Within GW (G0W0 from PBEsol), InAlP2 (P-4m2) is found to have a calculated minimum vertical band gap of 2.029 eV. When Al0.5In0.5P (alloy, F-43m) is measured, the smallest direct gap is 2.61 eV (film, 6e+17 carriers per cm³, p-type cladding layer in laser structure, photoreflectance).
Within GW (G0W0 from PBE), Na2Te (Fm-3m) (uniaxially strained by -3% along [001], zero transverse strain) is found to have a calculated minimum vertical band gap of 3.539 eV.
zinc-blende BeSe (F-43m) was studied in GW (G0W0 from PBE), where its calculated minimum vertical band gap equals 5.749 eV. Experiment gives it a smallest direct gap of 5.5 eV (zincblende, direct gap at zone centre).
Within GW (G0W0 from PBE), antifluorite Mg2Si (+1.6% uniaxial strain parallel to [111]) is found to have a calculated minimum vertical band gap of 2.306 eV. Measurements on unstrained Mg2Si (antifluorite, Fm-3m) find a smallest direct gap of 2.27 eV (E0 transition at k = 0, tentative assignment, electroreflectance).
Within mBJ, GaAlN2 (R3m) (-1% uniaxial strain parallel to [1-100]) is found to have a calculated minimum vertical band gap of 3.715 eV.
Within DFT (LDA), In2GaN3 (I4/mmm) is found to have a calculated minimum vertical band gap of 0.981 eV.
Within B3PW91, zinc-blende ZnSe (F-43m) is found to have a calculated minimum vertical band gap of 2.558 eV. When it is measured, the band gap is 2.7 eV (p-type).
Within SCAN, GeSiC2 (R3m) (+0.8% biaxial strain in the (0001) plane) is found to have a calculated minimum vertical band gap of 2.434 eV.
zinc-blende CdS was studied in AM05, where its calculated minimum vertical band gap equals 1.108 eV. In experiments on it, the band gap is 2.5 eV (cubic, 298 K).
ScAlN2 (R-3m) (+3.38% shear strain between [0001] and [11-20]) was studied in DFT (PBEsol), where its calculated minimum vertical band gap equals 2.432 eV.
CaBr2 (Pnnm) (lattice fixed to that of CaCl2) was studied in TPSS, where its calculated minimum vertical band gap equals 4.625 eV.
Y2InN3 (P-3m1) was studied in GW (G0W0 from PBE), where its calculated minimum vertical band gap equals 2.665 eV.
Within PW91, δ-HAlO2 (Pmn21) (under biaxial strain of +3% in the (001) plane) is found to have a calculated minimum vertical band gap of 5.491 eV.
NbFe2Al (Fm-3m) (on the lattice of NbRu2Al) was studied in DFT (PBEsol), where its calculated minimum vertical band gap equals 0.188 eV.
PbCl2 (Fm-3m) was studied in optB88-vdW, where its calculated minimum vertical band gap equals 3.721 eV. As measured, PbCl2 (orthorhombic, Pnma) has a band gap of 4.86 eV (5 K, from n=1 and n=2 excitons, assumed hydrogenic, exciton series).
Within HSE06@PBE, YPS4 (I-4) is found to have a calculated minimum vertical band gap of 3.266 eV.
Within BLYP, cubic VFeSb (external pressure of 2 GPa) is found to have a calculated minimum vertical band gap of 0.948 eV.
Within DFT (r2SCAN), CdSe (P63/mmc) is found to have a calculated minimum vertical band gap of 0.671 eV. Measurements on CdSe (P63mc) find a band gap of 1.73 eV (bulk).
Within AM05, wurtzite GaN (P63mc) (-1.5% biaxial strain in the (0001) plane) is found to have a calculated minimum vertical band gap of 2.065 eV. When unstrained GaN (P63mc) is measured, the band gap is 3.39 eV (bulk).
Within hybrid DFT (HSE06), AlBN2 (P3m1) (+2.4% biaxial strain in (10-10), no Poisson relaxation) is found to have a calculated minimum vertical band gap of 5.914 eV.
Within DFT (PBEsol), α-GeTe (R3m) (under biaxial strain of -1% in the (0001) plane) is found to have a calculated minimum vertical band gap of 0.409 eV.
Within GW (G0W0 from PBEsol), galena (PbS) (Fm-3m) is found to have a calculated minimum vertical band gap of 0.608 eV. As measured, it has a smallest direct gap of 0.41 eV (rocksalt, 300 K, direct).
Within HSE06@PBE, Li8SnO6 (R-3) is found to have a calculated minimum vertical band gap of 5.822 eV.
delafossite AgInO2 (R-3m) was studied in revTPSS, where its calculated minimum vertical band gap equals 1.086 eV. Experimentally, it has a smallest direct gap of 3.0 eV (3-layer polytype, powder, diffuse reflectance).
Within HSE06@PBE, B1 CaS is found to have a calculated minimum vertical band gap of 4.412 eV. When it is measured, the smallest direct gap is 5.34 eV (NaCl structure, 2 K, at X).
2H-SiC (under biaxial strain of +2% in the (0001) plane) was studied in DFT (PBE), where its calculated minimum vertical band gap equals 3.701 eV. In the lab, unstrained SiC (3C, F-43m) shows a smallest direct gap of 6.0 eV (298 K).
Within DFT (PBEsol), β-cristobalite SiO2 (I-42d) (-4.5% biaxial strain in (110), no Poisson relaxation) is found to have a calculated minimum vertical band gap of 6.152 eV. In the lab, unstrained SiO2 (P42/mnm) shows an optical gap of 8.75 eV (single crystal, 290 K, optical absorption threshold).
wurtzite GeC (P63mc) (under biaxial strain of +2% in the (0001) plane) was studied in B3LYP, where its calculated minimum vertical band gap equals 4.066 eV.
Within PBE0@PBE, griceite (LiF) (under biaxial strain of -0.5% in the (111) plane) is found to have a calculated minimum vertical band gap of 12.36 eV. In experiments on unstrained LiF (NaCl structure, Fm-3m), the band gap is 13.6 eV.
Within HSEsol, delafossite CuInO2 is found to have a calculated minimum vertical band gap of 2.623 eV.
Within PBE0, AlSb (F-43m) (+1.5% biaxial strain in the (001) plane, other dimensions held) is found to have a calculated minimum vertical band gap of 2.741 eV. When unstrained AlSb (zincblende, F-43m) is measured, the smallest direct gap is 2.3 eV (0 K, at zone centre).
AlBNAs (R3m) (+1.6% biaxial strain in the (10-10) plane) was studied in DFT (r2SCAN), where its calculated minimum vertical band gap equals 0.764 eV.